Simulation summary

rhombohedral BiInSe2S (R3m) by r²SCAN with spin-orbit coupling → uniaxial spin fraction at the CB edge (r2SCAN) 50 %, r2SCAN spin splitting at the conduction band minimum 150 meV, VB-edge spin splitting Δv from r2SCAN 83 meV, linear spin-splitting coefficient at the conduction band minimum (r2SCAN) 1.40 eV Å, valley splitting at the valence band maximum (r2SCAN) 0.000 meV
Ca3Mg3Te2O12 (R3) by r2SCAN (remark: without LO-TO splitting) → highest-frequency Γ mode without LO–TO splitting 773 cm-1
Na6H2TeS (Fm-3m) by r²SCAN+rVV10 → formation enthalpy -0.80 eV atom⁻¹
corundum-type indium oxide by an independent-particle absorption spectrum (r²SCAN, shifted to G0W0's gap) → calculated offset of the absorption edge above Eg 0.41 eV
hexagonal ScSe (scandium monoselenide) (P-6m2) by r2SCAN → cell volume per atom 20.7 Å³ per atom; vs expt.: ScSe (Fm-3m): volume 20.09 Å³/atom (diffraction)
MgAl2Te3Se (R3m) by r²SCAN+rVV10 → crystal density 4.37 g/cm³, cohesive energy per atom 3.58 eV atom⁻¹
chalcopyrite ZnSiP2 (I-42d) by r2SCAN → effective mass of electrons 0.37 mₑ; vs expt.: electron mass 0.11 m_e
monoclinic CrIrSe4 (P2/m) by HSE06 → calculated band gap 0.00 eV
Li2Ti3S6 (R-3) by r²SCAN+rVV10 → smallest principal value of ħω_p 1.24 eV, solar absorptance of a flat surface 66 %, plasmonic quality factor −ε1/ε2 at 633 nm 0.00, reflectance at 633 nm 36 %
tetragonal Mg2AuH2 (I4/mmm) by a learned potential, on a structure that the potential relaxed and DFT didn't → MLIP-relaxed volume (no DFT relaxation) 12.11 Å³ per atom, MLFF formation energy E_form of the MLFF-optimised structure without DFT re-optimisation -0.238 eV atom⁻¹, machine-learned force field energy above the hull of competing phases (MLFF-optimised geometry, not optimised by DFT) 135 meV per atom
monoclinic SrTi(PO4)2 (C2/c) by r²SCAN with independent particles and HSE06's gap, at 589 nm → birefringence Δn at 589 nm for a photon energy below the direct gap 0.079, refractive index n at 589 nm (below the direct band gap) 1.82
monoclinic ordered CsSn0.5Ge0.5Br3 (P2_1/m), compare: mixture by RPBE against the same mixture → RPBE energy relative to the mixture of competing phases -74 meV per atom